When cubic CaKF3 is calculated with DFT (r2SCAN) (remark: without LO-TO splitting), the top optical phonon is 455 cm⁻¹. We ran DFT (PBEsol) on Mg3Sb2 in P-3m1 (-1% uniaxial strain along [11-20]) (remark: without LO-TO splitting) and found that its top optical phonon is 247 cm⁻¹. When C15 Ni2Hf is calculated with DFT (PBEsol) (remark: without LO-TO splitting), the top optical phonon is 360 cm⁻¹. When TiMo3 in Pm-3n is calculated with EAM (force field) (remark: without LO-TO splitting), the top optical phonon is 331 cm⁻¹. We ran DFT (PBE) on ordered Cd0.5Zn0.5Se in R3m (remark: without LO-TO splitting) and found that its top optical phonon is 199 cm⁻¹. When HfSiC2 in P3m1 is calculated with MACE-MPA-0 (machine-learned potential) (remark: doubtful: it relaxed to a cell whose proportions differ from the given one's by over 8%; without LO-TO splitting), the top optical phonon is 638 cm⁻¹. We ran GFN1-xTB (tight binding) on α-Sn in Fd-3m ((001) plane strained biaxially by +1.5%) (remark: without LO-TO splitting) and found that its top optical phonon is 212 cm⁻¹. When Sn (diamond cubic (alpha-Sn), Fd-3m) is measured, the highest zone-centre phonon is 198 cm⁻¹ (film, 300 K, Raman spectroscopy). We ran DFT (PBE) on PdTe2 in P-3m1 (remark: without LO-TO splitting) and found that its top optical phonon is 178 cm⁻¹. When ZnAuAs in F-43m is calculated with DFT (PBEsol) (remark: without LO-TO splitting), the top optical phonon is 108 cm⁻¹. We ran PET-MAD-S 1.6 (machine-learned potential) on NbCu in I41/amd (remark: without LO-TO splitting) and found that its top optical phonon is 218 cm⁻¹. When RuRhAl2 in P4/mmm is calculated with DFT (PBE) (remark: without LO-TO splitting), the top optical phonon is 339 cm⁻¹. When cubic LiI (uniaxial ε_[001] = +2%, ε⊥ = 0) is calculated with DFT (PBEsol) (remark: without LO-TO splitting), the top optical phonon is 166 cm⁻¹. In experiments on LiI (Fm-3m), the highest zone-centre phonon is 144 cm⁻¹ (film, far-infrared transmission). We ran DFT (PBEsol) on ZnCd2Te3 in I-4m2 (remark: without LO-TO splitting) and found that its top optical phonon is 174 cm⁻¹. When PtCdF6 in R-3 is calculated with DFT (PBEsol) (remark: without LO-TO splitting), the top optical phonon is 601 cm⁻¹. We ran DFT (PBEsol) on rock-salt LaTe in Fm-3m ((111) plane strained biaxially by -4.5%) (remark: without LO-TO splitting) and found that its top optical phonon is 167 cm⁻¹. When CaCS3 in R-3c is calculated with MACE-MPA-0 (machine-learned potential) (remark: doubtful: it relaxed to a cell whose proportions differ from the given one's by over 8%; without LO-TO splitting), the top optical phonon is 863 cm⁻¹. When W2VTa in P4/mmm is calculated with DFT (PBEsol) (remark: without LO-TO splitting), the top optical phonon is 268 cm⁻¹. We ran PET-OMAD-S (machine-learned potential) on HfSTe in F-43m (remark: without LO-TO splitting) and found that its top optical phonon is 303 cm⁻¹. We ran PET-OMat-S (machine-learned potential) on hcp Hf in P63/mmc (+6.75% shear, axes [1-100] and [11-20]) (remark: without LO-TO splitting) and found that its top optical phonon is 94 cm⁻¹. When AlBP2 in P-4m2 is calculated with PET-OMAD-S (machine-learned potential) (remark: without LO-TO splitting), the top optical phonon is 654 cm⁻¹. We ran PET-OMAD-S (machine-learned potential) on delafossite AlCuO2 in R-3m (remark: without LO-TO splitting) and found that its top optical phonon is 746 cm⁻¹. As measured, AlCuO2 (R-3m) has a highest zone-centre phonon of 767 cm⁻¹ (delafossite, powder, Raman spectroscopy). When B2 RuAl in Pm-3m (at 10 GPa) is calculated with DFT (PBEsol) (remark: without LO-TO splitting), the top optical phonon is 348 cm⁻¹. We ran DFT (PBEsol) on NaCsS in P4/nmm (under an applied pressure of 0.5 GPa) (remark: without LO-TO splitting) and found that its top optical phonon is 222 cm⁻¹. When MoV2 in Fd-3m is calculated with DFT (PBEsol) (remark: without LO-TO splitting), the top optical phonon is 447 cm⁻¹.